Calculated properties

Task: estimate the PBE result for CsTlAs2F12 in P-1 ((001) biaxial strain, ε = -1.2%).
Answer: volume per atom 17.6 Å³ per atom

Q: What does PBE+D3(BJ) give for HfVS4 in P-6m2?
A: The volume per atom is 18.9 Å³ per atom.

Q: What does PBEsol give for VMoCo2Si2 in Pmn21 ((001) biaxial strain, ε = -1.5%)?
A: The volume per atom is 11.8 Å³ per atom.

Q: What does MACE-MPA-0 (machine-learned potential) give for Hf3P2S3 in P-62m ((0001) biaxial strain, ε = -0.5%)?
A: The volume per atom is 18.8 Å³ per atom.

Task: estimate the PBE+D3(BJ) result for InBNP in P3m1.
Answer: volume per atom 16.1 Å³ per atom

Task: estimate the SevenNet-l3i5 (machine-learned potential) result for ScTaGa2As2 in F222.
Answer: volume per atom 17.9 Å³ per atom

Task: estimate the PBEsol result for InAl2Sb3 in P3m1.
Answer: volume per atom 30.7 Å³ per atom

Task: estimate the PET-OMAD-S (machine-learned potential) result for Al2PCl in R-3m.
Answer: volume per atom 18.8 Å³ per atom

Q: What does r2SCAN give for Ti6GaAlC2 in P4/mmm?
A: The volume per atom is 14.4 Å³ per atom.

Task: estimate the PBEsol result for Sr2AlTaSe6 in C2/m.
Answer: volume per atom 24.5 Å³ per atom

Q: What does PBE give for Ti4Co5Ni in P4/mmm?
A: The volume per atom is 12.7 Å³ per atom.

Task: estimate the PET-MAD-S 1.6 (machine-learned potential) result for Ga3AlP3As in P3m1.
Answer: volume per atom 20.9 Å³ per atom

Q: What does LDA give for PbCdS2 in R-3m?
A: The volume per atom is 22.1 Å³ per atom.

Q: What does PET-MAD-S 1.6 (machine-learned potential) give for ordered Ta0.25Nb0.75N in Pmm2?
A: The volume per atom is 10.9 Å³ per atom.

Task: estimate the LDA result for spinel cadmium aluminate (-0.8% [001] uniaxial strain).
Answer: volume per atom 10.3 Å³ per atom

In the lab, ZnO (P63mc) shows a volume of 11.80 Å³/atom (diffraction).
Task: estimate the LDA result for zinc oxide in F-43m.
Answer: volume per atom 11.4 Å³ per atom

Task: estimate the PBE result for Co3Au3O8 in R32 (remark: doubtful).
Answer: volume per atom 12.3 Å³ per atom

Q: What does PBE give for CuBi in P63/mmc (+1.2% [1-100] uniaxial strain)?
A: The volume per atom is 22.0 Å³ per atom.

Task: estimate the PBEsol result for AgSn in P-6m2.
Answer: volume per atom 21.4 Å³ per atom

Q: What does r2SCAN give for TaVCN in P31m (+0.75% [11-20] uniaxial strain)?
A: The volume per atom is 10.1 Å³ per atom.

Task: estimate the SevenNet-l3i5 (machine-learned potential) result for Zr2Fe2AsI in R3m.
Answer: volume per atom 18.5 Å³ per atom

Q: What does PBE+D3(BJ) give for ordered MoS1.5Se0.5 in Pmn21?
A: The volume per atom is 17.9 Å³ per atom.

Measurements on GeTe (Fm-3m) at ambient pressure find a volume of 26.81 Å³/atom (diffraction).
Task: estimate the PBE+SOC result for rock-salt germanium telluride in Fm-3m (at 2 gigapascals).
Answer: volume per atom 26.3 Å³ per atom

Q: What does PBE give for Cr3Zn9Tl in Fmm2?
A: The volume per atom is 15.6 Å³ per atom.

Q: What does PBEsol give for Sc2InGaO6 in R3?
A: The volume per atom is 11.4 Å³ per atom.

As measured, VMn (Pm-3m) has a volume of 12.19 Å³/atom (diffraction).
Task: estimate the PBE result for CsCl-type VMn.
Answer: volume per atom 11.9 Å³ per atom

When Mn3GaC (Pm-3m) is measured, the volume is 11.83 Å³/atom (diffraction).
Q: What does PBE give for antiperovskite Mn3GaC in Pm-3m (ferromagnetic)?
A: The volume per atom is 11.1 Å³ per atom.

Q: What does PBE give for Ba2Hf2Bi3Br3 in P-6m2?
A: The volume per atom is 34.6 Å³ per atom.

In the lab, MoN (P63mc) shows a volume of 10.01 Å³/atom (diffraction).
Task: estimate the r2SCAN result for B1-MoN in Fm-3m.
Answer: volume per atom 10.1 Å³ per atom

Q: What does PET-MAD-S 1.6 (machine-learned potential) give for BaSb2 in P21/m (+2.4% [001] uniaxial strain) (remark: doubtful: it relaxed to a cell whose proportions differ from the given one's by over 8%)?
A: The volume per atom is 36.6 Å³ per atom.

Q: What does PBE give for MgHgSeTe in Pmm2?
A: The volume per atom is 32.1 Å³ per atom.

Measurements on unstrained Si3N4 (P63/m) find a volume of 10.39 Å³/atom (200 K, diffraction).
Task: estimate the GFN1-xTB (tight binding) result for beta-silicon nitride ((10-10) biaxial strain, ε = -2%).
Answer: volume per atom 11.1 Å³ per atom